Computed values

Task: estimate the DFT-PBE result for HfMn5O6 (P-6, no. 174) (remark: not the ground state).
Answer: net spin moment 1.70 μ_B/atom

Task: estimate the DFT (LDA) result for Sn2S3Se (Pm, no. 6).
Answer: calculated band gap 0.83 eV

Task: estimate the MACE-MPA-0+D3(BJ) (machine-learned potential) result for W3MoTeSe7 (Pm) (-1.5% biaxial strain in the (001) plane).
Answer: volume per atom 20.7 Å^3/atom

Experiment gives CdF2 (Fm-3m) a smallest direct gap of 8.7 eV.
Q: What does DFT-PBE give for cubic cadmium(II) fluoride?
A: The calculated smallest direct gap is 3.474 eV.

Task: estimate the DFT (LDA) result for Cd5SSe4 (R3m, no. 160).
Answer: electron effective mass m* 0.04 m_e

Q: What does DFT (LDA) give for CoNi3Si8 (Pmmm, no. 47) (+2.25% shear, axes [001] and [100])?
A: The average nearest-neighbor distance ⟨dNN⟩ is 2.292 angstrom and the min. Si–1NN distance is 2.281 angstrom.

Q: What does DFT (r2SCAN) give for HfZrVO6 (P3m1, no. 156)?
A: The net spin moment is 0.11 μ_B/atom.

Experiment gives SnO2 (phase not stated) a band gap of 3.6 eV (macroscopic bulk).
Q: What does PBE0@PBE give for SnO2 (C2)?
A: The calculated band gap is 4.72 eV.

Task: estimate the MACE-MPA-0 (machine-learned potential) result for W3Mo2CrN6 (C2/m, no. 12) ((001) in-plane biaxial strain of +2.4%, no out-of-plane cell relaxation).
Answer: E(ε) − E(0) 29.69 meV atom⁻¹ and average of the two in-plane principal stresses (tension taken as positive) 18.61 GPa

Task: estimate the PBE+U result for GdNi10Si2 (Immm, no. 71).
Answer: net spin moment 0.52 μ_B/atom

Q: What does DFT (r2SCAN) give for a sheet of Sc2Sb4Te9?
A: The ionization potential is 5.17 eV.

Q: What does DFT-PBEsol give for an atomically thin sheet of Sb2SeTe2 (isotropic in-plane strain of +3.6%) (remark: doubtful)?
A: The ionization potential is 5.16 eV.